Measurements on unstrained NbSi2 (C40, P6222) find a density of 5.72 g/cm³ (X-ray density). Measurements on unstrained NbSi2 (P6222) find a = 4.805, c = 6.603 Å (single crystal, single-crystal X-ray diffraction).
Q: What does r2SCAN give for C40 niobium disilicide (space group #181) (-3.6% (0001) biaxial strain)?
A: The unit cell dimension a is 4.621 Å, the lattice parameter c is 6.672 Å, the crystallographic density Dx is 6.020 g/cc, the mean NN distance is 2.580 Å, the minimum distance from Si to its nearest neighbors is 2.567 Å and the distance from silicon to the furthest atom in its first coordination sphere is 3.270 Å.

Task: estimate the PBE+U result for FeCoP2O8 (space group #11).
Answer: unit cell dimension a 4.874 Å, unit-cell edge length b 5.932 Å, lattice parameter c 9.830 Å and conventional unit cell angle β 91.20 °

Measurements on unstrained HfSn2 (P6422) find a = 5.482, c = 7.611 Å (polycrystal, powder X-ray diffraction).
Q: What does r2SCAN give for HfSn2 (space group #180) (-1.2% (0001) biaxial strain)?
A: The unit cell dimension a is 5.445 Å, the lattice parameter c is 7.651 Å, the crystallographic density Dx is 10.55 g/cc, the mean NN distance is 2.995 Å, the minimum distance from Sn to its nearest neighbors is 2.995 Å and the distance from tin to the furthest atom in its first coordination sphere is 3.150 Å.

Q: What does PBEsol give for PZT 50/50 (space group #107) (-2% (001) biaxial strain)?
A: The unit cell dimension a is 5.548 Å, the lattice parameter c is 8.655 Å, the crystallographic density Dx is 8.098 g/cc, the mean NN distance is 2.024 Å, the minimum distance from Zr to its nearest neighbors is 1.915 Å and the distance from zirconium to the furthest atom in its first coordination sphere is 2.551 Å.

Q: What does r2SCAN give for LiBiHfPbO6 (space group F-43m) (at 9 GPa)?
A: The unit cell dimension a is 8.109 Å, the crystallographic density Dx is 8.690 g/cc, the mean NN distance is 2.176 Å and the mean distance between the lead site and the 6 closest atoms is 2.060 Å.

Task: estimate the r2SCAN result for Ti3MoN2 (space group #44) (ε_[001] = +1.5%, uniaxial).
Answer: unit cell dimension a 4.141 Å, unit-cell edge length b 4.177 Å, lattice parameter c 8.724 Å, crystallographic density Dx 5.888 g/cc, mean NN distance 2.040 Å and minimum distance from N to its nearest neighbors 1.997 Å

Task: estimate the PBE+U result for Eu10RuAu3 (space group #194).
Answer: unit cell dimension a 10.35 Å and lattice parameter c 10.02 Å

Q: What does PBE give for CsGeI2Br (space group #47)?
A: The unit cell dimension a is 4.478 Å, the unit-cell edge length b is 5.527 Å, the lattice parameter c is 8.206 Å, the crystallographic density Dx is 4.409 g/cc, the mean NN distance is 3.150 Å and the minimum distance from Br to its nearest neighbors is 2.764 Å.